When orthorhombic HfTiN (space group Cmmm) is calculated with GGA-PBEsol, the formation energy is -1.40 eV per atom.
When orthorhombic ordered Ge0.125Si0.875 (space group Cmm2) is calculated with GGA-PBEsol (remark: doubtful: it includes the strain energy of another functional's geometry), the formation energy is 0.12 eV per atom.
We ran r²SCAN on C11b NbSi2 and found that its formation energy is -0.42 eV per atom. Experimentally, NbSi2 (P6222) has a formation enthalpy of -32.1 kcal/mol (298 K).
When Au2Cu5 (space group C2/m) is calculated with PET-OMat-S (machine-learned potential), the formation energy is -0.01 eV per atom.
When jadeite (NaAlSi2O6) is calculated with r2SCAN+rVV10 (remark: doubtful: it includes the strain energy of another functional's geometry), the formation energy is -3.09 eV per atom. Measurements on NaAlSi2O6 (C2/c) find a formation enthalpy of -3032.8 kJ/mol (jadeite, 298 K).
We ran GGA-PBE on AlIn3Ga4As8 (space group R3m) (remark: doubtful: it includes the strain energy of another functional's geometry) and found that its formation energy is -0.29 eV per atom.
When Ba2SrHf2TiO9 (space group Cmmm) is calculated with r²SCAN, the formation energy is -3.64 eV per atom.
When CaC2-II (space group C2/c) is calculated with r²SCAN, the formation energy is -0.22 eV per atom. In the lab, CaC2 (I4/mmm) shows a formation enthalpy of -58.99 kJ/mol (298 K).
When orthorhombic ordered HgSe0.125S0.125Te0.75 (space group Amm2) is calculated with PBE+D3(BJ), the formation energy is -0.17 eV per atom.
When monoclinic Ga2AlAsSb2 (space group Cm) is calculated with MACE-MPA-0 (machine-learned potential), the formation energy is -0.22 eV per atom.
We ran DFT-LDA on hexagonal Y3NiPd2Al3 (space group P-6) and found that its formation energy is -0.81 eV per atom.
When w-BN (space group P63mc) is calculated with DFT-LDA (remark: doubtful: it includes the strain energy of another functional's geometry), the formation energy is -1.58 eV per atom. In experiments on it, the formation enthalpy is -263.2 kJ/mol (powder, 298.15 K, fluorine bomb calorimetry).
When Bi3SbPO4Cl (space group Cm) is calculated with GGA-PBE, the formation energy is -0.94 eV per atom.
When a freestanding sheet of HfSnSe2S2 is calculated with GGA-PBEsol, the formation energy is -0.86 eV per atom.
When B2 KCl is calculated with GGA-PBEsol, the formation energy is -1.95 eV per atom. In experiments on KCl (Fm-3m), the formation enthalpy is -2.2633 eV/atom (298.15 K).
When a sheet of In2Ga2SSe3 (space group Cm) (1 layer) is calculated with r2SCAN+D3(BJ), the formation energy is -0.62 eV per atom.